First-principles data

Formula & Symmetry & System & Method & Remark & Result & expt. \\
\hline
Os₂FeSi & Fm3̄m, no. 225 & - & r2SCAN meta-GGA & - & ΔEf -0.2 eV atom⁻¹ & - \\
ZrTi₂Cr₃Ge₃ & Amm2, no. 38 & - & r2SCAN meta-GGA & - & shear modulus 88 GPa; Young modulus 212 GPa & - \\
(103)-oriented PbSnS₃ surface & Pnma, no. 62 & - & r2SCAN+rVV10 & - & surface energy per unit area 0.4 J/m² & - \\
MnSi2P4 & Cm & - & r2SCAN meta-GGA & - & volume per atom 16 Å³ per atom & - \\
Ac₂NI₃ & P1̄, no. 2 & - & G0W0@r2SCAN, before the exciton & - & theoretical G0W0 band gap without excitonic effects 4.38 eV & - \\
Ni₂In₂O₅ & C2/m, no. 12 & - & r2SCAN+U & - & total magnetic moment per atom 0.0 μB per atom & - \\
Sr₂SiS₄ & P2₁, no. 4 & - & r2SCANh & - & theoretical VBM–CBM gap 4.0 eV & Sr2SiS4 (P21/m): optical gap = 4.35 eV (roughly, the onset of absorption, at an unstated temperature, by diffuse reflectance, on a powder) \\
InTiN₂ & P3, no. 143 & - & r2SCAN meta-GGA & - & ΔEf -1.0 eV atom⁻¹ & - \\
MgB₄O₇ (magnesium tetraborate) & Iba2, no. 45 & - & HSE06 hybrid DFT & - & theoretical min. direct gap 7.28 eV & - \\
GeTe (germanium(II) telluride) & R3m, no. 160 & (101̄4)-oriented surface & r2SCAN+rVV10 & may be polar & surface energy per unit area 0.4 J/m² & - \\
low clinoenstatite magnesium metasilicate & - & - & r2SCAN+rVV10 & - & volume per atom 10 Å³ per atom & volume = 10.39 Å³/atom (diffraction) \\
BiCrBPTe₆ & P1, no. 1 & - & r2SCAN+rVV10 & the magnetic order is undecided & total magnetic moment per atom 0.3 μB per atom & - \\
WB (tungsten monoboride) & I4₁/amd, no. 141 & - & r2SCAN meta-GGA & - & total magnetic moment per atom 0.0 μB per atom & - \\
LaSe₂ (lanthanum diselenide) & P4/nmm, no. 129 & - & r2SCAN+rVV10 & - & mass density 6.43 g/cm3; cohesive energy of the solid 5.22 eV atom⁻¹; Fermi-level density of states 0.151 per eV per atom & - \\
Er₂Re₄Mn₃B₆ & R3̄m, no. 166 & - & r2SCAN meta-GGA & - & volume per atom 12 Å³ per atom & - \\
BiNbSbSe6 & P21/m & - & r2SCAN+rVV10 & - & mass density 5.77 g/cm3; formation energy ΔEcp relative to the most competing phases 116 meV per atom; cohesive energy of the solid 3.59 eV atom⁻¹ & - \\